Simulation summary

GeSb2SeTe3 (R3m) by HSE06 => theoretical band gap 0.52 eV
Cd2HgSeTe2 (Imm2) by PET-MAD-S 1.6+D3(BJ) (machine-learned potential) => shear modulus (Hill average) 11.44 GPa, Young's modulus (Hill average) 31.53 GPa
chalcopyrite CuGaTe2 (I-42d), (110) surface, 4.2 Å film by GGA-PBEsol => surface energy 0.35 J/m²
WSSe, nanosheet by revTPSS (remark: doubtful) => ionization potential 5.80 eV
SnGe3 (P63mc), neutral missing Ge atom (V_Ge) (next to 1 Ge and 3 Sn), 32-atom cell by r²SCAN => theoretical gap between filled and empty levels 0.000 eV
YInGa2Al2N6 (Cm) by optB88-vdW => theoretical band gap 1.66 eV
BaZnOS (Cmcm), (100) surface, 7.8 Å film by revTPSS (remark: doubtful: it includes the strain energy of another functional's geometry) => surface energy 0.75 J/m²
cubic perovskite calcium zirconate, Nb substituting for Zr (Nb_Zr), 25% Nb by rSCAN (remark: doubtful: the moment doesn't fit the electron count, so bands are partly filled on this k-mesh) => net spin moment of the cell 0.719 μB, largest spin moment on one atom 0.344 μB
Pb4TeSSe2 (I4/mmm), (100) surface, 9.2 Å film by GGA-PBEsol => surface energy 0.27 J/m²
Hf6C5 (C2/m), (110) surface, 4.7 Å film by GGA-PBEsol => density of states within about 0.2 eV of the Fermi level 0.687 states/eV per atom
sodium carbide (NaC) (I41/acd), (110) surface, 4.8 Å film by GGA-PBEsol => mean distance to the nearest neighbour 1.874 Å, distance between the film's outermost nuclei 3.275 Å, shortest distance between two atoms 1.261 Å
rhodium ditelluride (RhTe2) (Pnnm) by PET-OMat-S (machine-learned potential) => volume 24.4 Å³ per atom [measured: RhTe2 (Pa-3): volume = 22.27 Å³/atom (diffraction)]
potassium tetrachloroaurate (KAuCl4) (I4/mcm), (100) surface, 10.6 Å film by LDA => surface energy 0.17 J/m²
TiNbN2 (I41/amd), (001) surface, 6.5 Å film by LDA (remark: doubtful: it includes the strain energy of another functional's geometry) => surface energy 1.90 J/m²
Li4H8O4Br3Cl (Pm), Ni substituting for Li (Ni_Li) (site 3 of 3), 25% Ni by HSE06 => theoretical widest gap near the Fermi level 1.589 eV, theoretical gap between filled and empty levels 1.589 eV, net spin moment of the cell 1 μB, largest spin moment on one atom 0.939 μB
SnGeSe4 (P2/m), nanosheet, 1 layer by r²SCAN+rVV10 => electron affinity 5.61 eV